DFT results

When Mn6InGaC2 (P4/mmm) (-3% biaxial strain in the (001) plane) is calculated with GGA-PBE, the density of states within about 0.2 eV of the Fermi level is 0.648 states/eV per atom, the spin polarisation near the Fermi level is -47.26 %, the largest spin moment on one atom is 2.545 μB and the mean in-plane stress, positive in tension is -16.27 GPa. We ran GGA-PBE on MgCd (P3m1) (+4.5% biaxial strain in the (0001) plane) (remark: doubtful: the k-mesh, or the interpolation on it, may be too coarse) and found that its density of states within about 0.2 eV of the Fermi level is 0.412 states/eV per atom. We ran LAK on B1 LaTe and found that its density of states within about 0.2 eV of the Fermi level is 0.702 states/eV per atom and its mean Fermi velocity is 6.596 10⁵ m/s. When CoNiPt2Si4 (Pm, No. 6) (biaxially strained by +1.5% in the (001) plane, cell otherwise fixed) is calculated with GGA-PBE, the density of states within about 0.2 eV of the Fermi level is 0.278 states/eV per atom, the energy relative to the unstrained cell is 7.519 meV/atom and the mean in-plane stress, positive in tension is 5.745 GPa. When CGe3Si4 (P-43m, No. 215) is calculated with LDA+SOC (remark: doubtful), the density of states within about 0.2 eV of the Fermi level is 0.059 states/eV per atom. As measured, CoPt (P4/mmm) has an ordered moment of 1.7 μB (for Co, on a powder). We ran GGA-PBEsol on L10 CoPt and found that its density of states within about 0.2 eV of the Fermi level is 1.100 states/eV per atom, its mean Fermi velocity is 3.847 10⁵ m/s, its spin polarisation near the Fermi level is -62.24 % and its largest spin moment on one atom is 1.800 μB. When B1 AsSc is calculated with r²SCAN, the density of states within about 0.2 eV of the Fermi level is 0.108 states/eV per atom. We ran GGA-PBE on AuLaSi (I41md, No. 109) and found that its density of states within about 0.2 eV of the Fermi level is 0.730 states/eV per atom. When V2NiGaN (P4/mmm) (on the lattice of Mn2NiGaN) is calculated with r²SCAN, the density of states within about 0.2 eV of the Fermi level is 0.423 states/eV per atom and the largest spin moment on one atom is 0.000 μB. When cubic perovskite BaO3Ru (pressurized to 4 GPa) is calculated with GGA-PBE, the density of states within about 0.2 eV of the Fermi level is 0.618 states/eV per atom, the spin polarisation near the Fermi level is 1.11 % and the largest spin moment on one atom is 0.772 μB. We ran GGA-PBE on As4Nb5 (I4/m, No. 87) and found that its density of states within about 0.2 eV of the Fermi level is 0.422 states/eV per atom. When Ir2Sb (Fm-3m, No. 225) is calculated with GGA-PBEsol, the density of states within about 0.2 eV of the Fermi level is 0.327 states/eV per atom, the mean Fermi velocity is 9.901 10⁵ m/s, the shear modulus (Hill average) is 69.03 GPa, the Young's modulus (Hill average) is 187.6 GPa, the elastic constant C11 is 324.7 GPa and the elastic constant C12 is 169.8 GPa. When SnGe2Si5 (P3m1) (+1.6% biaxial strain in the (0001) plane) is calculated with revTPSS, the density of states within about 0.2 eV of the Fermi level is 0.118 states/eV per atom, the energy relative to the unstrained cell is 1.458 meV/atom and the mean in-plane stress, positive in tension is 2.701 GPa. When GeLiPb (P63/mmc, No. 194) is calculated with AM05 (remark: doubtful), the density of states within about 0.2 eV of the Fermi level is 0.412 states/eV per atom. We ran PBE+D3(BJ) on InS2Se2V (Cm, No. 8) (uniaxial [001] strain of +1.5%) and found that its density of states within about 0.2 eV of the Fermi level is 0.263 states/eV per atom, its spin polarisation near the Fermi level is 79.16 %, its largest spin moment on one atom is 1.721 μB, its energy relative to the unstrained cell is 0.976 meV/atom and its uniaxial stress, positive in tension is 1.028 GPa. When Ge2Ni2Pd4Si (Pm, No. 6) is calculated with GGA-PBE, the density of states within about 0.2 eV of the Fermi level is 0.252 states/eV per atom. When CuIn (Pm-3m, No. 221) is calculated with PW91, the density of states within about 0.2 eV of the Fermi level is 0.407 states/eV per atom and the mean Fermi velocity is 11.26 10⁵ m/s. We ran GGA-PBEsol on MgSiNi3 (Pm-3m) and found that its density of states within about 0.2 eV of the Fermi level is 0.609 states/eV per atom. We ran PBEsol+U on cubic perovskite FeLaO3 (pressurized to 7.5 GPa) and found that its density of states within about 0.2 eV of the Fermi level is 0.110 states/eV per atom and its spin polarisation near the Fermi level is -2.41 %. We ran r²SCAN on MgGa3 (Pm-3m) (on the lattice of LuGa3) and found that its density of states within about 0.2 eV of the Fermi level is 0.330 states/eV per atom, its mean Fermi velocity is 12.68 10⁵ m/s, its shear modulus (Hill average) is 13.36 GPa, its Young's modulus (Hill average) is 36.95 GPa, its elastic constant C11 is 69.88 GPa and its elastic constant C12 is 43.51 GPa. We ran rVV10 on CTe2Ti2 (I4/mmm, No. 139) and found that its density of states within about 0.2 eV of the Fermi level is 0.929 states/eV per atom, its shear modulus (Hill average) is 26.56 GPa, its Young's modulus (Hill average) is 66.94 GPa, its elastic constant C11 is 173.0 GPa, its elastic constant C12 is 46.35 GPa and its elastic constant C13 is 16.55 GPa. We ran PBE+D3(BJ) on ReSe4Zr (P-6m2, No. 187) and found that its density of states within about 0.2 eV of the Fermi level is 0.621 states/eV per atom. When ZrTaGe2 (Pmm2) (on the lattice of TiTaGe2) is calculated with PW91, the density of states within about 0.2 eV of the Fermi level is 0.461 states/eV per atom and the mean Fermi velocity is 5.754 10⁵ m/s. We ran rev-vdW-DF2 on CMoN2Ta2 (Amm2, No. 38) and found that its density of states within about 0.2 eV of the Fermi level is 0.179 states/eV per atom. We ran revPBE on perovskite-type BLaRh3 (uniaxial [001] strain of +1.5%) and found that its density of states within about 0.2 eV of the Fermi level is 0.787 states/eV per atom, its energy relative to the unstrained cell is 2.347 meV/atom and its uniaxial stress, positive in tension is 3.078 GPa. When TiN (P63/mmc) is calculated with RPBE, the density of states within about 0.2 eV of the Fermi level is 0.354 states/eV per atom. When CuMnP (P4/nmm, No. 129) (uniaxial [100] strain of -2.4%) is calculated with GGA-PBE, the density of states within about 0.2 eV of the Fermi level is 0.313 states/eV per atom, the largest spin moment on one atom is 2.765 μB, the energy relative to the unstrained cell is 3.075 meV/atom and the uniaxial stress, positive in tension is -3.052 GPa. We ran DFT-LDA on Laves phase Bi2Rb (at the lattice parameters of KBi2) (remark: doubtful) and found that its density of states within about 0.2 eV of the Fermi level is 0.639 states/eV per atom. We ran TPSS on FNiV (R3m, No. 160) and found that its density of states within about 0.2 eV of the Fermi level is 0.938 states/eV per atom and its mean Fermi velocity is 2.727 10⁵ m/s. When HfN4NbTi2 (Pmm2, No. 25) (pressurized to 6 GPa) is calculated with GGA-PBEsol, the density of states within about 0.2 eV of the Fermi level is 0.373 states/eV per atom. When Si2Sb2O (I4/mmm) is calculated with GGA-PBEsol, the density of states within about 0.2 eV of the Fermi level is 0.338 states/eV per atom. When CuGeO2 (Cmc21) is calculated with PBE+D3, the density of states within about 0.2 eV of the Fermi level is 0.316 states/eV per atom.